Q: What does PBEsol give for Li$_{3}$NbV$_{2}$Co$_{3}$Al$_{3}$ (space group Imm2, no. 44)?
A: The shear modulus (VRH average) is 97.02 GPa, the isotropic Young's modulus in the Voigt–Reuss–Hill (VRH) scheme is 239.9 GPa, the highest phonon frequency at q = 0 for the cell used in the calculation is 550.4 cm-1, the mixing enthalpy with respect to F$\bar{4}$3m LiNbCoAl and F$\bar{4}$3m LiVCoAl is 9.394 meV per atom, the polycrystalline Poisson's ratio ν (Hill average) is 0.236 and the polycrystalline longitudinal sound velocity is 7.185 km/s.

Q: What does OFR2 give for Ni$_{2}$AuPb (space group P4/mmm, no. 123)?
A: The density of states N(E) averaged over approximately E$_{F}$ ± 0.2 eV is 0.518 states/eV per atom and the ⟨v$_{F}$⟩ is 4.189 10⁵ m/s.

Q: What does HSE12 give for CrB-type YSi?
A: The density of states N(E) averaged over approximately E$_{F}$ ± 0.2 eV is 0.389 states/eV per atom and the ⟨v$_{F}$⟩ is 5.672 10⁵ m/s.

Q: What does HSE06 give for WAlS$_{4}$ (space group Cmmm, no. 65)?
A: The density of states N(E) averaged over approximately E$_{F}$ ± 0.2 eV is 0.434 states/eV per atom.

Q: What does rVV10 give for Ta$_{2}$WPtSe$_{8}$ (space group P3m1, no. 156)?
A: The average volume per atom is 22.5 Å³/atom.

Task: estimate the PBEsol result for Li4AuCl3 (space group Pm-3m).
Answer: lowest Γ-point phonon frequency excluding acoustic modes (imaginary reported as negative) 15.96 cm-1, average ε$_{∞}$ 4.207, n$_{∞}$ (orientational average) 2.051 and birefringence n$_{∥}$ − n$_{⊥}$ relative to the optic axis 0.000

Task: estimate the PBEsol result for MgCdZnTeSe2 (space group C2) (remark: doubtful).
Answer: ε$_{s}$ 10.0

Task: estimate the r2SCAN+SOC result for Ti3NbAl4 (space group C2/m).
Answer: average volume per atom 16.2 Å³/atom

Q: What does PBEsol+DMFT give for corundum-type V$_{2}$O$_{3}$ (space group R$\bar{3}$c, no. 167)?
A: The computed electronic band gap is 0.00 eV.
When V2O3 (phase not stated) is measured, the band gap is 0.6 eV (approximate, insulating phase below about 150 K).

Task: estimate the PBEsol result for Ba$_{3}$Lu$_{4}$O$_{9}$ (space group R3, no. 146) (biaxial ε$_{∥}$ = +2.4%, (10$\bar{1}$0) plane).
Answer: average volume per atom 16.3 Å³/atom
As measured, unstrained Ba3Lu4O9 (R3) has a volume of 16.24 Å³/atom (diffraction).

Q: What does PBEsol give for Rb$_{2}$MgHgF$_{6}$ (space group Fm$\bar{3}$m, no. 225)?
A: The average volume per atom is 15.7 Å³/atom.

Task: estimate the MACE-MPA-0 (machine-learned potential) result for Sr4BaO5 (space group I4/mmm).
Answer: average volume per atom 18.5 Å³/atom

Task: estimate the r2SCAN result for Zn$_{4}$SiGeO$_{8}$ (space group F$\bar{4}$3m, no. 216).
Answer: lowest Γ-point phonon frequency excluding acoustic modes (imaginary reported as negative) 98.34 cm-1, average lattice thermal conductivity at 300 K 8.537 W m-1 K-1 and κ$_{l}$,avg (300 K, no isotope scattering) 8.693 W m-1 K-1

Q: What does LDA give for Hf4Ru (space group I4/m)?
A: The density of states N(E) averaged over approximately E$_{F}$ ± 0.2 eV is 1.122 states/eV per atom.

Q: What does PET-OMat-S+D3(BJ) (machine-learned potential) give for GaSbSSe$_{3}$ (space group P1, no. 1)?
A: The E$_{f}$ is -0.25 eV atom⁻¹.

Task: estimate the PBEsol result for HfTiMoCu (space group P4mm).
Answer: incompressibility 152 GPa